Computed values

| crystal | symmetry | system | expt. | method | remark | result |
|---|---|---|---|---|---|---|
| 1T-VS₂ | - | - | - | r2SCAN+SOC | - | total magnetic moment per atom 0.3 μB per atom |
| Ag2ScBO4 | I-4 | - | - | HSE06 | - | formation energy per atom -1.9 eV atom⁻¹ |
| B6 Sc1 W2 | P6/mmm, #191 | - | - | LAK | - | formation energy per atom -0.4 eV atom⁻¹ |
| Al4 Ir5 Ta1 | P4/mmm, #123 | - | - | r2SCAN | - | mean atomic volume 14 Å^3/atom |
| InB2AlP4 | Pm | - | - | r2SCAN | - | mean interatomic distance between boron and its 4 nearest neighbouring atoms 2.114 Å |
| NiCuIn4 | P4/mmm | - | - | HSE06 | - | lowest Γ-point phonon frequency excluding acoustic modes (imaginary reported as negative) 70.67 cm^-1 |
| La3CuSiSe7 | P63 | - | - | HSE06 | - | mean atomic volume 26 Å^3/atom |
| Al1 Nb1 Pt1 | F-43m, #216 | - | - | HSE12 | - | calculated band-gap energy 0.9 eV |
| In1 Lu1 Mg2 Y2 | P-3m1, #164 | under biaxial strain of +1.5% in the (0001) plane | - | BLYP | - | mean atomic volume 28 Å^3/atom |
| Sr3CaS4 | Cmmm | - | - | r2SCAN+D3(BJ)-ATM | - | mean electronic dielectric constant ε∞ 4.380; directionally averaged long-wavelength refractive index 2.093 |
| N4 W1 Zn3 | I-42m, #121 | - | - | r2SCAN | without LO-TO splitting | highest optical phonon frequency at Γ 888 cm^-1 |
| orthorhombic InVO₄ | - | under biaxial strain of -0.75% in the (100) plane | - | DD-r2SCANH | - | calculated minimum direct band gap 5.869 eV |
| ordered Sn₀.₂₅Si₀.₂₅Ge₀.₅ | Pmn2₁, #31 | - | - | HSE06 | - | mean atomic volume 25 Å^3/atom |
| ZrCuSn | P-6m2 | - | - | PBEsol | - | stiffness matrix element C33 167.0 GPa; stiffness matrix element C44 76.69 GPa; maximum phonon frequency at Γ (simulation cell) 223.5 cm^-1; ħω_p (directional average) 1.746 eV; ħω_p,ab 1.609 eV; intraband plasma frequency ωp (E ∥ c) 1.993 eV |
| Ba1 In2 Se1 Te3 | C2, #5 | - | - | HSE06 | - | density ρ 5.330 g/cm^3; mean distance to the closest neighbouring atom 2.837 Å; unit-cell parameter a 7.052 Å; unit-cell parameter b 12.15 Å; cell parameter along the c axis 6.894 Å; β angle of the conventional unit cell 119.0 deg |
| Cu3 Dy1 Ga2 | P6/mmm, #191 | - | - | HSE06 | - | average DOS within approximately ±0.2 eV of the Fermi level 0.882 states/eV per atom; spin polarization near EF -62.23 %; highest spin moment of any atom 4.562 μB |
| Al2 Cd1 O6 Sn1 | P-3m1, #164 | - | - | SevenNet-0+D3(BJ) (machine-learned potential) | - | stiffness matrix element C44 55.91 GPa; Poisson's ratio (Voigt–Reuss–Hill average) 0.305 |
| W2V2Si3Ge | Pm | on the lattice of W2Ti2Si3Ge | - | r2SCAN | - | mean distance to the closest neighbouring atom 2.568 Å; average distance from the V site to its 12 nearest neighbors 2.786 Å |
| PbGeSi4 | P3m1 | - | - | LDA | doubtful: it includes the strain energy of another functional's geometry | formation energy per atom 0.2 eV atom⁻¹ |
| Au3 Hg2 | I4/mmm, #139 | - | - | HSE06 | - | calculated band-gap energy 0.0 eV |
| D022 VNi₃ | - | under biaxial strain of +0.75% in the (001) plane | - | PBEsol | - | lowest Γ-point phonon frequency excluding acoustic modes (imaginary reported as negative) 211.4 cm^-1 |
| C1 Ge3 Si2 | Imm2, #44 | - | - | MACE-MPA-0 (machine-learned potential) | without LO-TO splitting | highest optical phonon frequency at Γ 484 cm^-1 |
| P2 Sr1 Zn2 | P-3m1, #164 | at 12 gigapascals | P2 Sr1 Zn2 (P-3m1) at ambient pressure: band gap 1.7 eV (powder, diffuse reflectance) | HSE06@PBE | - | calculated band-gap energy 1.4 eV |
| TaVSn2 | I4mm | - | - | PET-OMat-S (machine-learned potential) | - | maximum phonon frequency at Γ (simulation cell) 237.5 cm^-1; mixing energy relative to VSn and TaSn in the I4/mmm structure 10.21 meV atom⁻¹ |